Calculated properties

compound & space group & system & lab value & method & remark & result \\
\hline
iron palladium phosphide Fe3PdP & Pm-3m, cubic & - & - & HSE12 & - & DOS within ~0.2 eV of E_F 0.205 states/eV per atom; spin polarization near the Fermi level -51.96 %; c11 242.3 GPa; c12 48.44 GPa; c44 -54.35 GPa; max. atomic spin moment m_s 3.179 Bohr magnetons \\
aluminum nickel phosphide AlNiP & I4/mmm, tetragonal & - & - & PET-OMat-S (machine-learned potential) & - & average volume per atom 13.3 Å^3/atom \\
calcium gold copper phosphide Ca2AuCuP2 & P-6m2, hexagonal & +1% (10-10) biaxial strain, out-of-plane dimension fixed & - & DFT-r2SCAN & - & lowest Γ-point phonon frequency excluding acoustic modes (imaginary reported as negative) 73.00 cm⁻¹ \\
BiAsTe3 & Cm, monoclinic & - & - & PET-OMat-S+D3(BJ) (machine-learned potential) & - & lowest Γ-point phonon frequency excluding acoustic modes (imaginary reported as negative) 33.87 cm⁻¹ \\
manganese phosphide MnP & Cmcm, orthorhombic & - & - & DFT-PBEsol & - & DOS within ~0.2 eV of E_F 0.743 states/eV per atom; average electron speed at the Fermi level 1.963 10⁵ m/s \\
Mg2ZnO3 & Cc & -2.4% biaxial strain in the (001) plane & - & AM05 & - & calculated lowest direct band-gap energy E_dir 2.584 eV \\
CoGa intermetallic & P2_13, cubic & - & CoGa (Pm-3m): volume 11.92 Å³/atom (diffraction) & AM05 & doubtful & average volume per atom 11.9 Å^3/atom \\
Na2ScO6Br & R-3, rhombohedral & at the lattice parameters of Na2ScO6I & - & DFT-HSE06 & - & calculated band-gap energy 2.49 eV \\
rutile VO2 & P4_2/mnm, tetragonal & at 4.5 gigapascals & VO2 (P42/mnm) at ambient pressure: volume 9.77 Å³/atom (diffraction) & DFT-HSE06 & - & average volume per atom 9.6 Å^3/atom \\
MgHfAg4 & Cmmm & - & - & SevenNet-l3i5 (machine-learned potential) & - & bulk elastic modulus 90 GPa \\
A15 V3Co & - & - & - & MN12-SX & - & DOS within ~0.2 eV of E_F 0.351 states/eV per atom \\
ordered Hf0.5Zr0.5PtGa2 & Amm2, orthorhombic & at 12 gigapascals & - & DFT-PBEsol & - & DOS within ~0.2 eV of E_F 0.346 states/eV per atom \\
epsilon-ZrH2 & I4/mmm, tetragonal & - & volume 9.25 Å³/atom (diffraction) & PET-OMAD-S (machine-learned potential) & - & average volume per atom 8.9 Å^3/atom \\
ordered In0.5Ga0.5S & Cm, monoclinic & at the lattice parameters of InGaSe2 & - & HSEsol & - & calculated band-gap energy 1.97 eV \\
BeZn4SeTe4 & Imm2, orthorhombic & - & - & vdW-DF3-opt2 & - & formation enthalpy -0.43 eV per atom \\
ordered Mg0.25Hg0.75Te & R3m, rhombohedral & - & - & optB88-vdW & doubtful: the cell isn't fully relaxed & calculated band-gap energy 0.00 eV \\